First-principles data

Calculations on TaPt (Pmma) with GGA-PBEsol yield a formation energy of -0.7 eV per atom.

Calculations on Ti$_{2}$TaAu$_{2}$N$_{2}$ (P6$_{3}$/mmc, hexagonal) with r2SCAN meta-GGA yield a formation energy of -1.0 eV per atom.

Calculations on Y$_{5}$Tl$_{2}$B$_{8}$ (R$\bar{3}$m, rhombohedral) with r2SCAN+rVV10 yield a formation energy of -0.6 eV per atom.

Calculations on CoGaAl$_{2}$O$_{6}$ (Pc, monoclinic) with r2SCAN meta-GGA yield a formation energy of -2.5 eV per atom.

Calculations on CuFeO$_{3}$ (Pnma, orthorhombic) with r2SCAN+U yield a formation energy of -1.1 eV per atom.

Calculations on HfSi$_{2}$ (P4/nmm, tetragonal) with r2SCAN meta-GGA yield a formation energy of -0.2 eV per atom.

Calculations on CuAsF$_{6}$ (R$\bar{3}$, rhombohedral) with r2SCAN+rVV10 yield a formation energy of -2.0 eV per atom.

Calculations on Li$_{2}$Pd$_{2}$In (R$\bar{3}$m, rhombohedral) with r2SCAN+rVV10 yield a formation energy of -0.5 eV per atom.

With r2SCAN meta-GGA, we obtain for AuScO2 (R-3m) a formation energy of -2.4 eV per atom.

With r2SCAN+rVV10, we obtain for K5YZr3Se8 (P3m1) a formation energy of -1.6 eV per atom.

With r2SCAN meta-GGA, we obtain for CsMn$_{6}$Ge$_{2}$ (P4/mmm, tetragonal) a formation energy of -0.1 eV per atom.

With r2SCAN meta-GGA, we obtain for ZrNi$_{5}$ (P6$_{3}$mc, hexagonal) a formation energy of -0.3 eV per atom. In experiments on ZrNi5 (F-43m), the formation enthalpy is -210 kJ/mol.

Calculations on Na$_{3}$Zn$_{4}$InF$_{12}$ (R3, rhombohedral) with r2SCAN+rVV10 yield a formation energy of -2.7 eV per atom.

With r2SCAN meta-GGA, we obtain for HfNb$_{2}$C$_{2}$ (R$\bar{3}$m, rhombohedral) a formation energy of -0.8 eV per atom.

With r2SCANh, we obtain for GeAs (C2/c, monoclinic) a formation energy of 0.0 eV per atom.

With GGA-PBEsol, we obtain for RbTiTe$_{2}$ (R$\bar{3}$m, rhombohedral) a formation energy of -0.8 eV per atom.